Crystal  Space group  Case  measured  Functional  Remark  Result
tetragonal Pt6AuGa  P4/mmm  Ag replacing Au (Ag(Au)), 1 out of 4  -  r2SCAN meta-GGA  -  average DOS within approximately ±0.4 eV of the Fermi level 0.811 states/eV per atom
tetragonal magnesium boron nitride (Mg3BN3)  P4/mmm  Ag replacing Mg (Ag(Mg)) (4-fold site), 1 out of 24  -  PBEsol0  -  computed energy of the lowest unoccupied state relative to the highest occupied state 1.212 eV; total magnetization of the cell 1 μ_B; largest single-site spin moment (m_max) 0.320 μ_B
tetragonal Sr4Ca3(110) surface  I4/mmm  9.7 Å thick film  -  optB88-vdW  -  average DOS within approximately ±0.2 eV of the Fermi level 1.464 states/eV per atom
tetragonal Ta2MoSi2  P4/mbm  Ge replacing Si (Ge(Si)), 1 out of 12  -  PET-MAD-S 1.6 (machine-learned potential)  -  substitutional energy 0.80 eV
monoclinic HfSn3S5Se3  Pm  two-dimensional (2D) nanosheet, thickness of 2 layers  -  HISS  -  E_vac − E_CBM 5.57 eV
rhombohedral FrSbO3  R-3  N replacing O (N(O)), 1 out of 18  -  RS-DDH  doubtful  computed widest gap in the density of states around E_F 4.491 eV
tetragonal Nb5Cr4Al(101) surface  P4/mmm  12.2 Å thick film  -  HSE06 hybrid DFT  doubtful: it includes the strain energy of another functional's geometry  surface energy per unit area 1.37 J/m2
In4NP3  Amm2  neutral In vacancy (next to 4 P), 32-atom cell  -  vdW-DF-cx  doubtful: the moment doesn't fit the electron count, so bands are partly filled on this k-mesh  total magnetization of the cell 0.529 μ_B; largest single-site spin moment (m_max) 0.162 μ_B
Y2RuCoSi2  P-4m2  neutral H interstitial, 24-atom cell  -  MVS  -  average DOS within approximately ±0.4 eV of the Fermi level 0.521 states/eV per atom
Hf4InC2Sb  -  slab model of the (11-20) surface, thickness: approx. 8 Å, indexing: ordered cell, substitution: P for outermost Sb  -  r2SCAN meta-GGA  -  vacuum work function 3.65 eV
orthorhombic TaO2I  Cmcm  two-dimensional (2D) nanosheet, thickness of 2 layers  -  HSE12s  -  E_vac − E_CBM 4.66 eV
YWO4  C2/c  Hf substituting for Y, 1 in 4  -  r2SCAN meta-GGA  -  cell parameter a 6.720 Å; unit cell dimension b 10.83 Å; c 5.034 Å; ⟨d⟩ from the doped site to its 8 NNs 2.231 Å; relative variation of the volume per atom -2.729 %
monoclinic HCuOF  P21/c  Zn replacing Cu (Zn(Cu)), 1 out of 8  -  DFT (PBEsol)  -  substitutional energy -2.04 eV
Sn3Ge2SiN8  R3m  neutral N vacancy (site 3 of 4), 56-atom cell  -  DFT (PBEsol)  doubtful: the moment doesn't fit the electron count, so bands are partly filled on this k-mesh  total magnetization of the cell 0.731 μ_B; largest single-site spin moment (m_max) 0.084 μ_B
monoclinic Y2PtGa2(010) surface  C2/m  8.5 Å thick film  -  DFT (PBEsol)  doubtful: the cells may differ in a second way, such as a distortion that only some of them made, so their differences needn't come from the stated change  vacuum work function 3.83 eV
rhombohedral Ca2Pt3Zn  R-3m  neutral Zn vacancy defect (Vac(Zn)), 24-site supercell, all Δμ = 0 relative to the elemental phases  -  SOGGA11  doubtful: it includes the strain energy of another functional's geometry  E_form 1.87 eV
Sc2TiZn3  P4/mmm  (101) surface, 12.3 Å film  -  r2SCAN meta-GGA  -  vacuum work function 3.66 eV
trigonal WMoS3Se  P-3m1  -  -  rVV10  -  computed widest gap in the density of states around E_F 0.493 eV; computed energy of the lowest unoccupied state relative to the highest occupied state 0.493 eV
MgGa2SnN4  Pm  neutral Mg-on-Sn antisite, 32-atom cell  -  HSE06 hybrid DFT  -  computed widest gap in the density of states around E_F 1.273 eV; computed energy of the lowest unoccupied state relative to the highest occupied state 0.000 eV; total magnetization of the cell 2 μ_B; largest single-site spin moment (m_max) 0.634 μ_B
PdAuIn2  P-3m1  (10-10) surface, 10.9 Å film  -  BLYP  -  vacuum work function 3.47 eV
CoPd3Ni4  Pm  neutral Ni vacancy (site 4 of 4), 32-atom cell  -  DFT (PBEsol)  -  average DOS within approximately ±0.4 eV of the Fermi level 1.347 states/eV per atom; near-E_F spin polarization -61.58 %; total magnetization of the cell 21.58 μ_B; largest single-site spin moment (m_max) 1.969 μ_B
tetragonal Sc2TiN3  I4/mmm  B replacing N (B(N)) (next to 5 Sc and 1 Ti), 1 out of 15  -  r2SCAN meta-GGA  -  cell parameter a 3.140 Å; c 13.22 Å; ⟨d⟩ from the doped site to its 6 NNs 2.248 Å; relative variation of the volume per atom 1.876 %
monoclinic Al2Ge2O7(010) surface  P21/c  4.8 Å thick film  -  HSE06 hybrid DFT  doubtful: it includes the strain energy of another functional's geometry  surface energy per unit area 0.63 J/m2
orthorhombic ordered Ge0.6Si0.4  Imm2  neutral Ge self-interstitial (Ge(i)), 30-atom supercell, Ge-rich conditions  -  DFT-LDA  doubtful  E_form 3.94 eV
tetragonal GeSiC(110) surface  I41md  5.9 Å thick film  -  r2SCAN+SOC  -  vacuum work function 5.16 eV
Pd3NiS4  P42/m  neutral Ni vacancy, 32-atom cell, from the pure elements  -  HSE06 hybrid DFT  doubtful: it includes the strain energy of another functional's geometry  E_form 3.91 eV
tetragonal Ba2LaAu(110) surface  P4mm  5.5 Å thick film  -  r2SCAN meta-GGA  -  surface energy per unit area 0.45 J/m2
rhombohedral Ta2RhC  R-3m  Mo replacing Ta (Mo(Ta)), 1 out of 14  -  rev-vdW-DF2  doubtful: it includes the strain energy of another functional's geometry  substitutional energy 1.03 eV
monazite-type bismuth phosphate  P21/c  Si replacing P (Si(P)), 1 out of 4  undoped BiPO4 (P21/c): band gap = 3.87 eV (powder, diffuse reflectance)  r2SCAN meta-GGA  -  computed widest gap in the density of states around E_F 4.351 eV; computed energy of the lowest unoccupied state relative to the highest occupied state 0.000 eV
orthorhombic Cd2GeAs4  Pnma  Pb replacing Cd (Pb(Cd)), 1 out of 8  -  HSE06 hybrid DFT  doubtful: it includes the strain energy of another functional's geometry  substitutional energy 0.92 eV
ZrBi  P4/nmm  (001) surface, 18.8 Å film  -  r2SCAN meta-GGA  -  surface energy per unit area 0.18 J/m2
monoclinic ordered MnP0.25As0.75  Pm  Ti replacing Mn (Ti(Mn)) (site 2 of 4), 1 out of 16  -  r2SCAN meta-GGA  -  average DOS within approximately ±0.4 eV of the Fermi level 0.446 states/eV per atom; near-E_F spin polarization 10.70 %; total magnetization of the cell 53.82 μ_B; largest single-site spin moment (m_max) 3.801 μ_B